ludlockite PbFe4As10O22 by rVV10 (remark: not the ground state; without LO-TO splitting) -> highest zone-center phonon 725 cm⁻¹
HgZnSi2O6 (P3m1) by MACE-MPA-0 (machine-learned potential) (remark: without LO-TO splitting) -> highest zone-center phonon 928 cm⁻¹
Ta4CoW5 (P4/mmm) by PET-OMat-S (machine-learned potential) (remark: without LO-TO splitting) -> highest zone-center phonon 216 cm⁻¹
Sc2SnO (P63/mmc) by MACE-MPA-0 (machine-learned potential) (remark: without LO-TO splitting) -> highest zone-center phonon 320 cm⁻¹
InSnSb (F-43m) by vdW-DF-cx (remark: without LO-TO splitting) -> highest zone-center phonon 103 cm⁻¹
ordered Sn0.5Ge0.5Bi2Se4 (R3m) by MACE-MPA-0 (machine-learned potential) (remark: without LO-TO splitting) -> highest zone-center phonon 157 cm⁻¹
ordered Zr0.5Ti0.5GeSe (P4mm) by PET-MAD-S 1.6 (machine-learned potential) (remark: without LO-TO splitting) -> highest zone-center phonon 280 cm⁻¹
SrAu2GaAl (I-4m2) by GGA-PBEsol (remark: without LO-TO splitting) -> highest zone-center phonon 248 cm⁻¹
ordered Ta0.5Nb0.5CrCo (Imm2) by PET-OMat-S (machine-learned potential) (remark: without LO-TO splitting) -> highest zone-center phonon 321 cm⁻¹
PbMg2O3 (Immm) by MACE-MPA-0 (machine-learned potential) (remark: without LO-TO splitting) -> highest zone-center phonon 485 cm⁻¹
Mg4HgSe5 (I4/mmm) by PET-OMat-S (machine-learned potential) (remark: without LO-TO splitting) -> highest zone-center phonon 244 cm⁻¹
C14H10 (P21), at 1.5 GPa by r2SCAN+D3(BJ) (remark: without LO-TO splitting) -> highest zone-center phonon 3233 cm⁻¹; vs observed: C14H10 (P21) at ambient pressure: highest zone-centre phonon 3088 cm⁻¹ (295 K, Raman scattering)
BaMgAg2Ta2O8 (P-3) by SevenNet-0 (machine-learned potential) (remark: without LO-TO splitting) -> highest zone-center phonon 852 cm⁻¹
TaRhCo2 (P4/mmm) by PET-OMat-S (machine-learned potential) (remark: without LO-TO splitting) -> highest zone-center phonon 246 cm⁻¹
FeRh2Zn (P4/mmm) by GGA-PBEsol (remark: without LO-TO splitting) -> highest zone-center phonon 260 cm⁻¹
Ta2MnAu9 (P4/mmm) by r²SCAN (remark: doubtful; without LO-TO splitting) -> highest zone-center phonon 148 cm⁻¹
Pt5Al3 (Cmmm) by EAM (force field) (remark: doubtful: it relaxed to a cell whose proportions differ from the given one's by over 8%; without LO-TO splitting) -> highest zone-center phonon 299 cm⁻¹
ordered ReCoPdGa0.5Al0.5 (P-4m2) by PET-OMat-S (machine-learned potential) (remark: without LO-TO splitting) -> highest zone-center phonon 314 cm⁻¹
Cd3Hg3Se5Te (C2/m) by MACE-MPA-0 (machine-learned potential) (remark: without LO-TO splitting) -> highest zone-center phonon 137 cm⁻¹
BaLa2Se3 (P-3m1) by r²SCAN (remark: without LO-TO splitting) -> highest zone-center phonon 178 cm⁻¹
Li6PSe5Cl (F-43m) by GGA-PBEsol (remark: without LO-TO splitting) -> highest zone-center phonon 500 cm⁻¹
CaLaAuSSe2 (Cmcm) by GGA-PBEsol (remark: without LO-TO splitting) -> highest zone-center phonon 236 cm⁻¹
La3In4Ge2 (C2/m) by GGA-PBEsol (remark: without LO-TO splitting) -> highest zone-center phonon 194 cm⁻¹
Rb2TeCl4Br2 (I4/mmm) by GGA-PBEsol (remark: without LO-TO splitting) -> highest zone-center phonon 270 cm⁻¹